Computed values

[HSE06] cobalt antimony sulfide [P213]: theoretical Eg^dir = 1.577 eV; vs observed: CoSbS (Pbca): band gap = 0.69 eV (undoped, from high-temperature resistivity, Arrhenius fit of resistivity)
[M08-SO] Au2GaInSeTe3 [P1], under an applied pressure of 6 GPa: theoretical Eg^dir = 2.645 eV
[r2SCAN+rVV10] GaInP3Sc [P63mc], keeping the InGaAlP3 lattice: theoretical Eg^dir = 1.496 eV
[B1WC] CsAu3S2 [P-3m1]: theoretical Eg^dir = 3.402 eV
[HSE12] CdHgSTe [Cm], [010], [001] shear strain component = +3.6%: theoretical Eg^dir = 0.904 eV, strain energy = 2.246 meV per atom, shearing stress (τ) = 0.666 GPa
[r2SCAN+D4] F6Li8S [R-3]: theoretical Eg^dir = 5.710 eV
[DD-r2SCANH] lithium nitride [Pm-3m], -2% [001] uniaxial strain: theoretical Eg^dir = 3.174 eV
[HISS] Cu4S4Zr [I-42m], under biaxial strain of -1.6% in the (110) plane: theoretical Eg^dir = 3.249 eV
[r²SCAN] FrNbN2 [Fd-3m]: theoretical Eg^dir = 1.995 eV
[HSE06] S2SnSr [Pm]: theoretical Eg^dir = 0.481 eV
[RS-DDH] Pb3CdSnS5 [R3m], +0.5% uniaxial strain along [0001]: theoretical Eg^dir = 0.661 eV
[M06-HF] wurtzite BP [P63mc], -3% biaxial strain in the (0001) plane, other dimensions held: theoretical Eg^dir = 7.591 eV; vs observed: BP (F-43m): smallest direct gap = 4.25 eV (film, photo- and electroreflectance)
[r2SCAN0] 3R-WS2 [R3m], +1% uniaxial strain along [11-20]: theoretical Eg^dir = 3.031 eV; vs observed: unstrained WS2 (3R, R3m): smallest direct gap = 2.06 eV (77 K, A exciton transition energy, exciton binding not added)
[WC] Cu2MgTe2 [R-3m]: theoretical Eg^dir = 0.539 eV
[TASK] sodium antimony disulfide [C2/c], keeping the NaAsS2 lattice: theoretical Eg^dir = 0.914 eV; vs observed: NaSbS2 (alloy, Fm-3m): smallest direct gap = 2.0 eV (film, optical absorption)
[HSE06] cadmium cyanamide [R-3m], under biaxial strain of +1.6% in the (11-20) plane: theoretical Eg^dir = 3.592 eV, strain energy = 3.822 meV per atom, mean in-plane normal stress in the tension-positive convention = 2.968 GPa